Simulation summary

Formula & Space group & System & Theory & Result & experiment \\
\hline
BaCaN4 & C2 & - & DFT-r2SCAN & lattice constant a 6.678 Å; lattice constant b 4.135 Å; lattice constant c 6.944 Å; density 4.162 g/cm³; mean distance to the nearest neighbour 1.640 Å; mean distance from Ca to its 10 nearest neighbours 2.639 Å & - \\
Tl2HgSiSe4 & I-42m & at 2 GPa & DFT-HSE06 & lattice constant a 7.918 Å; lattice constant c 6.694 Å; density 7.544 g/cm³; mean distance to the nearest neighbour 2.584 Å; shortest distance from Hg to its first shell of neighbours 2.680 Å; longest distance from Hg to its first shell of neighbours 2.680 Å & Tl2HgSiSe4 (tetragonal, I-42m) at ambient pressure: density 7.39 g/cm³ (X-ray density); Tl2HgSiSe4 (I-42m) at ambient pressure: a = 8.003, c = 6.688 Å \\
tetragonal SiS2 & I-42d & - & r2SCAN+D3(BJ) & lattice constant a 5.443 Å; lattice constant c 8.723 Å; density 2.370 g/cm³; mean distance to the nearest neighbour 2.131 Å; shortest distance from Si to another atom 2.131 Å & a = 5.42, c = 8.718 Å (X-ray diffraction); SiS2 (orthorhombic, Ibam): density 2.04 g/cm³ \\
Be3ZnSe4 & P-43m & at 2.5 GPa & DFT-HSE06 & lattice constant a 5.235 Å; density 4.725 g/cm³; mean distance to the nearest neighbour 2.250 Å; shortest distance from Se to its first shell of neighbours 2.231 Å; longest distance from Se to its first shell of neighbours 2.385 Å; change in volume -3.057 % & - \\
TiMo2Si2C5 & R3m & +1% biaxial strain in the (0001) plane & DFT-r2SCAN & lattice constant a 3.200 Å; lattice constant c 40.42 Å; density 4.947 g/cm³; mean distance to the nearest neighbour 1.946 Å; shortest distance from Ti to its first shell of neighbours 1.982 Å; longest distance from Ti to its first shell of neighbours 2.112 Å & - \\
Si4GeSn3 & Pmm2 & at 1 GPa & DFT-r2SCAN & lattice constant a 4.150 Å; lattice constant b 8.210 Å; lattice constant c 5.901 Å; density 4.469 g/cm³; mean distance to the nearest neighbour 2.477 Å; shortest distance from Ge to its first shell of neighbours 2.454 Å & - \\
Cu2MnSbS4 & I-42m & - & DFT-r2SCAN & lattice constant a 5.538 Å; lattice constant c 10.83 Å; density 4.318 g/cm³; mean distance to the nearest neighbour 2.345 Å; mean distance from Cu to its 4 nearest neighbours 2.304 Å & - \\
In3BN3P & P3m1 & -1% biaxial strain in the (11-20) plane & DFT-r2SCAN & lattice constant a 3.430 Å; lattice constant c 11.40 Å; density 6.071 g/cm³; mean distance to the nearest neighbour 1.976 Å; shortest distance from In to its first shell of neighbours 2.120 Å; longest distance from In to its first shell of neighbours 2.145 Å & - \\
TiMoCN & P-3m1 & - & DFT-r2SCAN & lattice constant a 2.916 Å; lattice constant c 11.02 Å; density 6.951 g/cm³; mean distance to the nearest neighbour 2.163 Å & - \\
Ta2NbRu6Pt3 & C2/m & at 6 GPa & DFT-r2SCAN & lattice constant a 9.411 Å; lattice constant b 5.507 Å; lattice constant c 6.702 Å; density 15.74 g/cm³; mean distance to the nearest neighbour 2.725 Å; shortest distance from Nb to its first shell of neighbours 2.726 Å & - \\
rhombohedral BaTiO3 & - & at 16 GPa & DFT-PBEsol & lattice constant a 5.478 Å; lattice constant c 6.709 Å; density 6.662 g/cm³; mean distance to the nearest neighbour 2.097 Å; shortest distance from Ba to its first shell of neighbours 2.739 Å; longest distance from Ba to its first shell of neighbours 2.739 Å & BaTiO3 (P4mm) at ambient pressure: density 6.02 g/cm³ (300 K); BaTiO3 (R3m) at ambient pressure: a = 5.657, c = 6.957 Å (diffraction) \\
ScNbO4 & Cmc21 & +0.8% biaxial strain in the (001) plane & DFT-HSE06 & lattice constant a 3.705 Å; lattice constant b 16.01 Å; lattice constant c 5.176 Å; density 4.368 g/cm³; mean distance to the nearest neighbour 1.927 Å; longest distance from O to its first shell of neighbours 2.272 Å & - \\